First-principles data

ordered In0.25Ga0.75N in Pmc21
functional: r2SCAN
atomic volume: 12.3 A^3/atom

lead titanium oxide PbTi2O5 in Pnma, spin polarisation off
functional: r2SCANh
atomic volume: 13.0 A^3/atom

Sc5Pt26Bi10 in I4
functional: r2SCAN
atomic volume: 20.8 A^3/atom

Sr7Sn23Sb2O32 in P1
functional: HSE06
atomic volume: 19.0 A^3/atom

NiAs-type beryllium telluride
functional: r2SCAN+rVV10
atomic volume: 19.3 A^3/atom

ordered Nb2Se0.5S0.5 in P4mm
functional: r2SCAN+rVV10
atomic volume: 18.0 A^3/atom

CaMg2Te3 in P63/mmc
functional: r2SCAN+rVV10
atomic volume: 28.0 A^3/atom

L12 VIr3
functional: r2SCAN
atomic volume: 13.8 A^3/atom
lab value: volume = 13.85 Å³/atom (diffraction)

Li2WO4·H2O in Ama2
functional: r2SCAN
atomic volume: 13.2 A^3/atom

CaBi4Si3O13 in P63
functional: r2SCAN
atomic volume: 13.5 A^3/atom

BeCN2 in Fddd
functional: r2SCAN
atomic volume: 11.8 A^3/atom

ZrIrAl in P63/mcm
functional: HSE06
atomic volume: 16.6 A^3/atom

ordered Cs0.5K0.5InSbTe in P-1
functional: r2SCAN+rVV10
atomic volume: 38.9 A^3/atom

Cu3Al5As2Se6 in I-43m
functional: r2SCAN+rVV10
atomic volume: 21.7 A^3/atom

barium gadolinium bismuth telluride Ba2Gd5Bi2Te5 in I4/mmm
functional: r2SCAN
atomic volume: 34.4 A^3/atom

LiAcMg7Zn15N16 in P3m1
functional: r2SCANh
atomic volume: 11.3 A^3/atom

Nd4TeSe5 in P21/m
functional: r2SCAN+rVV10
atomic volume: 27.4 A^3/atom

Sr6CaMg4O5N4 in R-3m
functional: r2SCAN
atomic volume: 15.4 A^3/atom

Cu2GeI4 in R-3m
functional: r2SCAN+rVV10
atomic volume: 30.1 A^3/atom

Ni-Pd-Cu-In compound NiPd3Cu2In2 in Fmmm
functional: r2SCAN
atomic volume: 14.7 A^3/atom

cesium barium silicide CsBa4Si5 in Cmcm
functional: r2SCAN+rVV10
atomic volume: 35.6 A^3/atom

Li18Zr9AsN17 in P3m1
functional: r2SCAN
atomic volume: 10.6 A^3/atom

osmium gallium silicide Os2Ga5Si in Pnnm
functional: r2SCAN
atomic volume: 17.6 A^3/atom

K4BaSrO4 in P-3m1
functional: r2SCAN
atomic volume: 20.7 A^3/atom

LiUO3F in Pnma
functional: r2SCAN+D4
atomic volume: 17.1 A^3/atom

CsLa(CO3)2 in C2/c
functional: r2SCAN
atomic volume: 15.8 A^3/atom

calcium tin selenide Ca3Sn2Se5 in I4/mmm
functional: r2SCAN+rVV10
atomic volume: 26.4 A^3/atom

Ba3Sc2Cu6In2O5 in Pmm2
functional: r2SCAN
atomic volume: 17.4 A^3/atom

sodium bismuth disulfide (NaBiS2) in C2/c
functional: r2SCAN+rVV10
atomic volume: 23.3 A^3/atom

lanthanum iridium boride La4Ir9B2 in P-3m1
functional: r2SCAN+rVV10
atomic volume: 16.9 A^3/atom

ordered Mg0.5Zn0.5Ru4 in P2/m
functional: r2SCAN
atomic volume: 13.9 A^3/atom

strontium copper molybdenum oxide Sr3Cu2Mo4O16 in P-1
functional: HSE06
atomic volume: 14.5 A^3/atom